First-principles data

Calculations on Mg2SeS (P-4m2) (superlattice, 4/4 stacking) with LAK yield a computed band-gap energy of 3.9 eV. With PET-OMat-S (machine-learned potential), we obtain for Mg4ZnCd3In4 (P-43m) a formation enthalpy of 0.0 eV atom⁻¹. Calculations on NbTiGe (I4/mmm) with PBEsol yield a formation enthalpy of -0.6 eV atom⁻¹. With PET-OMat-S (machine-learned potential), we obtain for wurtzite ZnTe a mean atomic volume of 30 A^3/atom. Experiment gives it a volume of 27.59 Å³/atom (diffraction).